Calculated properties

With DFT (PBEsol), we obtain for LiAg<sub>2</sub>NbS<sub>4</sub> in P-42m a static ε<sub>r</sub> of 5.
When La3NbO7 (Cmcm) is measured, the volume is 15.01 Å³/atom (diffraction). With MACE-MPA-0 (machine-learned potential), we obtain for La3NbO7 in Cmcm a cell volume per atom of 15 Å³/atom.
Calculations on a sheet of HfZrS3Se in Pm (1 layer) with rev-vdW-DF2 (remark: doubtful) yield an electron affinity χ of 5.5 eV.
With Stillinger-Weber (force field), we obtain for ordered Hg<sub>0.25</sub>Zn<sub>0.75</sub>Se in Cm a cell volume per atom of 24 Å³/atom.
With rev-vdW-DF2, we obtain for titanium substituting for manganese (TiMn) in MnPS<sub>3</sub> in C2/m (1/6 substitution) a total magnetization of the cell of 2.998 μ_B and a largest on-site spin moment of 4.164 μ_B.
With hybrid DFT (HSE06), we obtain for gallium substituting for lead (GaPb) in tetragonal perovskite PbTiO<sub>3</sub> (doped with 25% gallium) a calculated occupied-unoccupied gap of 1.301 eV, a total magnetization of the cell of 1 μ_B and a largest on-site spin moment of 0.412 μ_B.
With PBE+D3(BJ), we obtain for a two-dimensional crystal of MoSTe in R3m (2 ML) (remark: doubtful: the gap is so narrow that the bands may be crossed or inverted) a calculated smallest direct gap of 0.474 eV.
With PET-MAD-S 1.6 (machine-learned potential), we obtain for the (110) facet of chalcopyrite AgAlSe<sub>2</sub> (4.3 Å thin film) a specific surface energy of 0.4 J/m2.
With DFT (PBEsol), we obtain for tungsten substituting for tantalum (WTa) in a sheet of Ta<sub>2</sub>PdS<sub>6</sub> (doped with 25% tungsten) a height difference Δz between the highest and lowest atoms of 3.652 angstrom, a mean dopant-site bond length (CN = 7) of 2.447 angstrom and a ΔA<sub>atom</sub>/A<sub>atom</sub> of -1.151 %.
Experiment gives EuB6 (Pm-3m) a work function of 4.9 eV (thermionic emission). With r2SCAN+rVV10, we obtain for the (110) surface of EuB6 in Pm-3m (8.8 Å film) an electron work function of 5.1 eV.
Calculations on ordered Ge<sub>0.5</sub>Si<sub>0.5</sub>O<sub>2</sub> in Cc with DFT (PBE) yield an enthalpy of formation of -2.2 eV atom⁻¹.
Calculations on the (001) facet of α-LaC<sub>2</sub> (9.8 Å thin film) with PET-OMat-S (machine-learned potential) yield a specific surface energy of 0.9 J/m2.